{"compound": "Al4P2AsSb", "space_group": "R3m, no. 160", "system": "at 8 GPa", "method": "r²SCAN", "a [Å]": 3.906, "unit-cell edge length c [Å]": 38.51, "mass per unit volume [g/cm3]": 3.589, "average nearest-neighbor distance ⟨d_NN⟩ [Å]": 2.359, "shortest center-to-vertex distance in the Sb coordination polyhedron [Å]": 2.506, "longest Sb–X distance (X = first-shell neighbor) [Å]": 2.571}
{"compound": "SrBaF4", "space_group": "R-3m", "method": "PBEsol", "electron band mass [m₀]": 0.49}
{"compound": "Al2MoTi3", "space_group": "P-3m1, no. 164", "method": "EAM (force field)", "cell volume per atom [Å^3/atom]": 17.7}
{"compound": "Al3Co4Ti", "space_group": "I4/mmm, no. 139", "method": "PBEsol", "lowest zone-center optical phonon frequency (negative if imaginary) [cm⁻¹]": 204.5}
{"compound": "Mo3Nb2Ta", "space_group": "Amm2, no. 38", "method": "HSE06", "formation energy from the elements [eV per atom]": -0.09}
{"compound": "HfSb2", "space_group": "P4/nmm", "method": "HISS+SOC", "cell volume per atom [Å^3/atom]": 23.8, "measured": "HfSb2 (Pnnm): volume = 24.00 Å³/atom (diffraction)"}
{"compound": "MoSiGe", "space_group": "P3_212, no. 153", "method": "PBEsol", "G_Hill [GPa]": 136.0, "isotropic Young's modulus in the Voigt–Reuss–Hill (VRH) scheme [GPa]": 332.5, "max. Γ phonon freq. (computed cell) [cm⁻¹]": 355.7, "mixing energy relative to MoSi2 and MoGe2 in the P6222 structure [meV per atom]": 28.45, "ν_VRH": 0.222, "longitudinal wave speed c_L in a polycrystal [km/s]": 7.003}
{"compound": "Ti2HfS5Se", "space_group": "P3m1, no. 156", "method": "rVV10", "bulk modulus B [GPa]": 41}
{"compound": "Au2RhLa", "space_group": "I4/mmm, no. 139", "method": "vdW-DF-C09", "remark": "without LO-TO splitting", "highest optical phonon frequency at Γ [cm⁻¹]": 178}
{"compound": "RuMo", "space_group": "P4/nmm, no. 129", "method": "LDA", "cell volume per atom [Å^3/atom]": 14.5}
{"compound": "WMoGe2Si2", "space_group": "C2/m, no. 12", "method": "PET-MAD-S 1.6 (machine-learned potential)", "remark": "without LO-TO splitting", "highest optical phonon frequency at Γ [cm⁻¹]": 372}
{"compound": "RuMo2Nb", "space_group": "Ama2, no. 40", "method": "PBEsol", "D(E) averaged from about 0.2 eV below to about 0.2 eV above E_F [states/eV per atom]": 0.953, "G_Hill [GPa]": 109.8, "isotropic Young's modulus in the Voigt–Reuss–Hill (VRH) scheme [GPa]": 289.8, "ν_VRH": 0.320, "longitudinal wave speed c_L in a polycrystal [km/s]": 6.329, "transverse wave speed c_T in a polycrystalline solid [km/s]": 3.259}
{"compound": "TiHfPb2O6", "space_group": "Imm2, no. 44", "method": "SevenNet-l3i5+D3(BJ) (machine-learned potential)", "lowest zone-center optical phonon frequency (negative if imaginary) [cm⁻¹]": 23.20}
{"compound": "CsMg4SbBi2", "space_group": "P4/mmm", "method": "PBEsol", "C13 [GPa]": 11.30, "C33 [GPa]": 30.83, "C44 [GPa]": 11.68, "ν_VRH": 0.229, "longitudinal wave speed c_L in a polycrystal [km/s]": 2.927, "transverse wave speed c_T in a polycrystalline solid [km/s]": 1.734}
{"compound": "Sn3SSe5", "space_group": "R3", "method": "rVV10", "G_Hill [GPa]": 17.25, "isotropic Young's modulus in the Voigt–Reuss–Hill (VRH) scheme [GPa]": 44.45, "C11 [GPa]": 94.94, "C12 [GPa]": 28.71, "C13 [GPa]": 20.33}
{"compound": "AlLu3N", "space_group": "Pm-3m, no. 221", "method": "PET-OMAD-S (machine-learned potential)", "G_Hill [GPa]": 66.52, "isotropic Young's modulus in the Voigt–Reuss–Hill (VRH) scheme [GPa]": 161.8, "C11 [GPa]": 190.4, "C12 [GPa]": 47.29, "C44 [GPa]": 63.36, "ν_VRH": 0.216}
{"compound": "YGeTe3", "space_group": "P-31m, no. 162", "method": "r2SCAN+D3(BJ)", "cell volume per atom [Å^3/atom]": 33.7}
{"compound": "NbW2S4Te2", "space_group": "Cm", "method": "rVV10", "lowest zone-center optical phonon frequency (negative if imaginary) [cm⁻¹]": 74.60}
{"compound": "ordered Mg0.75Hg0.25Te", "space_group": "P-43m, no. 215", "system": "+1.5% uniaxial strain along [001]", "method": "HSE06", "lowest zone-center optical phonon frequency (negative if imaginary) [cm⁻¹]": 35.82}
{"compound": "SnAg7", "space_group": "Fm-3m, no. 225", "system": "+1% biaxial strain in the (111) plane", "method": "PBEsol", "D(E) averaged from about 0.2 eV below to about 0.2 eV above E_F [states/eV per atom]": 0.255, "strain energy [meV per atom]": 2.086, "average of the two in-plane principal stresses (tension taken as positive) [GPa]": 1.869}
{"compound": "NbMoW", "space_group": "Imma", "method": "r²SCAN", "cell volume per atom [Å^3/atom]": 17.3}
{"compound": "HfReSn2S8", "space_group": "C2/m", "method": "LDA", "formation energy from the elements [eV per atom]": -0.81}
{"compound": "2H-barium nickelate", "space_group": "P6_3/mmc, no. 194", "system": "-1% uniaxial strain along [0001]", "method": "HISS+SOC", "calculated E_gap [eV]": 4.00}
{"compound": "InGaN2", "space_group": "R3m", "method": "r²SCAN", "calculated E_gap [eV]": 0.52, "measured": "In0.5Ga0.5N (alloy, wurtzite, P63mc): band gap = 1.75 eV (film, 295 K, optical absorption)"}
{"compound": "Sc3InAlN5", "space_group": "I4mm", "method": "mTASK", "calculated lowest direct band-gap energy E_dir [eV]": 1.401}
{"compound": "CaO", "space_group": "Cmcm", "method": "HSE06", "calculated E_gap [eV]": 4.91, "measured": "CaO (rock-salt, Fm-3m): band gap = 7.09 eV"}
{"compound": "SiSH2", "space_group": "Cm, no. 8", "method": "r2SCAN+rVV10", "lowest zone-center optical phonon frequency (negative if imaginary) [cm⁻¹]": 83.54}
{"compound": "Hf2N2Se", "space_group": "Immm, no. 71", "method": "MACE-MPA-0+D3(BJ) (machine-learned potential)", "cell volume per atom [Å^3/atom]": 17.1}
{"compound": "Zn2PdLaCa", "space_group": "C2, no. 5", "method": "AM05", "cell volume per atom [Å^3/atom]": 21.6}
{"compound": "ordered Ga0.5Al0.5N", "space_group": "P4/nmm, no. 129", "system": "at 2 GPa", "method": "r²SCAN", "volume change [%]": -0.751}
{"compound": "PtN2O2", "space_group": "R-3m, no. 166", "system": "at 3 GPa", "method": "HSE06", "calculated lowest direct band-gap energy E_dir [eV]": 4.026}
{"compound": "Au4Si", "space_group": "I-42m", "system": "-4.5% uniaxial strain along [110]", "method": "SG4", "cell volume per atom [Å^3/atom]": 17.3}